Simulation summary

[r²SCAN] Cu2IN2Sc [#187], neutral N-site vacancy, 24-site supercell: average displacement of first-nearest-neighbor atoms away from the defect site = 0.366 Å, largest displacement magnitude among host-lattice atoms = 0.527 Å
[LAK] Ba3GaN3 [P63/m], (0001) surface, 8.5 Å film: theoretical energy band gap = 0.80 eV
[LDA] wurtzite MgO [P63mc], (10-10) surface, 8.6 Å film: theoretical energy band gap = 2.76 eV; vs measured: bulk MgO (Fm-3m): band gap = 7.8 eV (direct)
[SevenNet-l3i5 (machine-learned potential)] CdS [#194]: volume per atom = 21.1 Å^3/atom; vs measured: CdS (F-43m): volume = 24.81 Å³/atom (diffraction)
[LDA] γ-InSe (remark: doubtful: the gap is so narrow that the bands may be crossed or inverted): theoretical lowest direct bandgap = 0.117 eV; vs measured: smallest direct gap = 1.35 eV (rhombohedral)
[r²SCANh] HfSi4C5 [I-4], (100) surface, 10.6 Å film (remark: doubtful: the step to a band edge, which was taken from another method's bands, may not hold here): CBM depth below vacuum = 4.91 eV
[rev-vdW-DF2] RuCuAl4 [R-3m], neutral Ru vacancy, 24-atom cell, from the pure elements (remark: doubtful: it includes the strain energy of another functional's geometry): formation energy = 1.58 eV
[r²SCAN] cubic perovskite AlO3Y: theoretical energy band gap = 3.41 eV
[r²SCAN+D3(BJ)] WMoS2Se2 [Pm], sheet, 1 layer: cleavage energy E_cl = 0.44 J m⁻²
[LDA] perovskite O3TiY(001) surface [#62], 10.4-Å-thick slab: E_vac − E_F = 3.34 eV
[PBEsol] GdZnSi [P-6m2], (11-20) surface, 10.2 Å film: N(E) within ~0.2 eV of E_F = 0.700 states/eV per atom, spin polarization near E_F = -14.06 %, maximum spin magnetic moment on a single atom = 6.849 μB
[GFN1-xTB (tight binding)] W3S4Se2 [Cm], Cl substituting for S (site 1 of 4), 12.5% Cl: theoretical largest energy gap near the Fermi level = 0.644 eV, theoretical HOMO-LUMO gap = 0.000 eV
[PBEsol] HfMoS6Sn, two-dimensional (2D) nanosheet: VBM depth below vacuum = 5.74 eV
[PBEsol] RuTi, slab cut parallel to the (110) plane, with a thickness of about 9 Å: E_vac − E_F = 4.65 eV
[PET-OMat-S (machine-learned potential)] ordered Sn0.5Ge0.5Si4C [#8]: B_0 = 89 GPa
[SevenNet-l3i5+D3(BJ) (machine-learned potential)] BiSbSeTe2 [Pm]: shear modulus (VRH average) = 15.65 GPa, Young's modulus E in the Hill approximation = 41.12 GPa, Poisson's ratio (Voigt–Reuss–Hill average) = 0.313